First-principles data

formula	space group	system	functional	remark	ionization potential [eV]	experiment
tetragonal CuBiOTe(100) slab	P4/nmm	8.0 Å slab	DFT-PBEsol	-	3.8	-
tetragonal yttrium vanadate(100) slab	I41/amd	3.6 Å slab	DFT-PBEsol	-	7.1	-
SnGeS2	Pmc21	sheet, 1 layer	DFT (LDA)	doubtful	5.2	-
aluminium arsenide	-	(110) slab, thickness ≈ 10 Å	DFT-PBE	-	5.3	-
wurtzite cadmium(II) selenide(10-10) slab	P63mc	11.4 Å slab	DFT-r2SCAN	-	6.0	CdSe (P63mc): ionisation energy 6.62 eV (photoemission)
MgZnO2	P3m1	(11-20) surface, 6.5 Å film	DFT-PBEsol	-	5.8	-
tetragonal ordered Ga0.5Al0.5N(110) slab	P4/mmm	4.1 Å slab	DFT-PBE	-	4.4	-
rhombohedral SrPbPI	R3m	freestanding sheet, 1L	DFT (LDA)	doubtful	6.3	-
M'-yttrium orthotantalate(010) slab	P2/c	16.6 Å slab	DFT (LDA)	-	7.9	-
Sb3GaSe2S2Te2	-	freestanding sheet	DFT (LDA)	doubtful	5.1	-
orthorhombic InGa2P2As(100) slab	Imm2	4.0 Å slab	PBE+D4	-	5.5	-
rhombohedral MgPbSeTe(11-20) slab	R3m	6.4 Å slab	HSE06@PBE	-	5.0	-
monoclinic Cs2O6BrCl(010) slab	Cm	9.6 Å slab	PBE+D4	-	6.5	-
epsilon-gallium(II) selenide	-	freestanding sheet, 1L	r2SCAN+rVV10	-	6.2	GaSe (P-6m2): ionisation energy 5.4 eV (ultraviolet photoemission in ultrahigh vacuum)
Sn2PbGe3Se6	-	freestanding sheet	DFT-HSE06	doubtful	4.9	-
tetragonal ordered Hf0.5Ti0.5O2(110) slab	I41md	4.7 Å slab	PW91	-	7.9	-
rhombohedral ordered CdS0.8Se0.2(11-20) slab	R3m	6.3 Å slab	DFT-PBE	-	5.8	-
trigonal WAlN2(11-20) slab	P3m1	6.0 Å slab	DFT-PBE	-	3.8	-
orthorhombic ordered Sc0.6In0.4N(010) slab	Immm	4.5 Å slab	rev-vdW-DF2	-	4.2	-
monoclinic HfPtS2Se2	Pm	freestanding sheet, 2-layer-thick film	DFT-r2SCAN	doubtful	6.1	-
monoclinic Al5InAs6(010) slab	Cm	18.3 Å slab	revPBE	-	5.1	-
rhombohedral AlVC2(11-20) slab	R3m	8.1 Å slab	DFT (LDA)	-	4.8	-
trigonal AlBN2(11-20) slab	P3m1	4.3 Å slab	vdW-DF-cx	-	4.9	-
trigonal lanthanum yttriate(11-20) slab	P3m1	3.8 Å slab	optB88-vdW	-	4.6	-
β-InGaO3(100) slab	-	12.7 Å slab	PBE+D3(BJ)	-	6.8	-
corundum-type rhodium sesquioxide(0001) slab	-	7.0 Å slab	DFT-HSE06	doubtful: the step to a band edge, which was taken from another method's bands, may not hold here	6.0	-
boron nitride	-	freestanding sheet	DFT (LDA)	-	6.1	-
Bi2Sb2Se3Te3	Pm	sheet, 1 layer	PBE+D3(BJ)	doubtful	5.2	-
zirconium oxide	-	(100) slab, thickness ≈ 9 Å	DFT-PBE	-	5.1	-
CdI2-type magnesium dibromide	P-3m1	freestanding sheet, 4-layer-thick film	r2SCAN+D3(BJ)	-	7.7	-
rhombohedral MgPbCSe(11-20) slab	R3m	5.9 Å slab	DFT-PBEsol	doubtful: the cells may differ in a second way, such as a distortion that only some of them made, so their differences needn't come from the stated change	4.4	-
Mg3F2Br4	I4/mmm	(100) surface, 7.8 Å film	DFT-PBE	-	7.3	-